DFT results

At the vdW-DF2 level, Tl2ZrF6 (space group P-3m1) (+2% biaxial strain in the (0001) plane) shows an energy relative to the unstrained cell of 2.393 meV/atom and a mean in-plane stress, positive in tension of 1.073 GPa.
At the PBEsol level, Sr₄PbTe₃Se₂ (space group Cm) shows a volume of 33.2 Å³ per atom.
At the r²SCAN+SOC level, Pt₄Al₃GaGe₄ (space group P4̄3m) shows a formation energy of -0.62 eV per atom.
According to HSE06, Pd₇Al (space group Fm3̄m) has a density of states within about 0.2 eV of the Fermi level of 0.904 states/eV per atom.
According to HSE06, CaZnSi (space group C2/m) has a density of states within about 0.2 eV of the Fermi level of 0.201 states/eV per atom.
At the HSE06 level, wolframite indium tantalate (-1% biaxial strain in the (001) plane) shows a longest distance from In to its first shell of neighbours of 2.208 Å and a strain normal to the (001) plane of 0.890 %.
At the PET-OMat-S+D3(BJ) (machine-learned potential) level, Nowotny–Juza lithium zinc nitride (+0.5% uniaxial strain along [111]) shows a lowest optical phonon at the zone centre (negative if imaginary) of 346.0 cm⁻¹, a mean lattice thermal conductivity at 300 K of 17.13 W/(m K), a lattice thermal conductivity across the c axis at 300 K of 17.22 W/(m K), a lattice thermal conductivity along the c axis at 300 K of 16.97 W/(m K) and a mean lattice thermal conductivity at 300 K with a single isotope of each element of 20.67 W/(m K).
Experimentally, In2O3 (Ia-3) has a highest zone-centre phonon of 636 cm⁻¹ (at 10 K, by Raman spectroscopy, on a single crystal). According to PBEsol, bixbyite In2O3 (space group Ia-3) (+2.4% biaxial strain in the (001) plane, other dimensions held) (remark: without LO-TO splitting) has a highest zone-center phonon frequency of 556 cm⁻¹.